Task: estimate the DFT (PBE) result for Ge2 Hf1 Sn1 in R3m (remark: doubtful).
Answer: D(E) averaged from about 0.2 eV below to about 0.2 eV above EF 0.142 states/eV per atom

Task: estimate the r2SCAN meta-GGA result for Au1 In4 Ni7 in P2/m (sheared by +4.5% between the [100] and [010] axes).
Answer: average nearest-neighbor distance ⟨dNN⟩ 2.561 Å and shortest bond length from In to its first coordination sphere 2.514 Å

Task: estimate the GFN1-xTB (tight binding) result for C6 Ge1 Si5 in P3m1.
Answer: electron effective mass 0.64 m_e

Q: What does MACE-MPA-0+D3(BJ) (machine-learned potential) give for As2 O3 Y4 in P-6m2?
A: The c44 is 7.06 GPa and the Poisson's ratio (Hill) is 0.405.

Q: What does DFT (PBEsol) give for Cd2 Te3 Zn1 in Imm2?
A: The θD^el is 177.7 K.

Task: estimate the MACE-MPA-0 (machine-learned potential) result for MgCu2-type LuAl2.
Answer: E_form -0.49 eV atom⁻¹

Q: What does PBE+U give for Bi2 Ga2 Mn2 O9 in Pbam?
A: The highest spin moment of any atom is 3.840 μ_B.

Q: What does MACE-MPA-0 (machine-learned potential) give for In1 S1 in P6_3mc?
A: The volume is 28.0 Å³ per atom.
Experiment gives In1 S1 (Pnnm) a volume of 23.29 Å³/atom (diffraction).

Q: What does DFT (PBEsol) give for double perovskite Ba2CaIrO6 (remark: doubtful)?
A: The net magnetization is 0.25 μB/atom.

Task: estimate the DFT (PBEsol) result for C2 Ge3 Si4 Sn1 in Cm (+2% [001] uniaxial strain).
Answer: volume 17.4 Å³ per atom

Q: What does DFT (PBEsol) give for O6 Si2 Sn1 in C2?
A: The volume is 14.1 Å³ per atom.

Q: What does PET-OMat-S (machine-learned potential) give for HgCd5Se2Te4 in P3m1?
A: The E_form is -0.44 eV atom⁻¹.